## Hf₂MoC₃ in P3̄m1
DFT-LDA results
bulk modulus: 300 GPa

## ε-tantalum(III) nitride in P6̄2m
r2SCAN meta-GGA results
bulk modulus: 327 GPa
experiment: bulk modulus 288 GPa (powder, synchrotron X-ray diffraction in a diamond anvil cell)

## GeSeS in P21/c
r²SCAN+D4 results
bulk modulus: 16 GPa

## CaMg₃ in Fm3̄m
r2SCAN meta-GGA results
bulk modulus: 32 GPa

## Cu₂TcI₆ in R3̄
r²SCAN+rVV10 results
bulk modulus: 20 GPa

## Y3SiO in Pnma
r2SCAN meta-GGA results
bulk modulus: 88 GPa

## half-Heusler MgAuSn in F4̄3m
r2SCAN meta-GGA results
bulk modulus: 80 GPa

## AlB2-type CaGa₂
r2SCAN meta-GGA results
bulk modulus: 50 GPa

## FeSn2 in I4/mcm
r2SCAN meta-GGA results
bulk modulus: 82 GPa

## HfPtSi in Pnma
r2SCAN meta-GGA results
bulk modulus: 206 GPa

## MgIr₂B₂ in Fddd
r2SCAN meta-GGA results
bulk modulus: 187 GPa

## Y4As2O in I4/mmm
r2SCAN meta-GGA results
bulk modulus: 89 GPa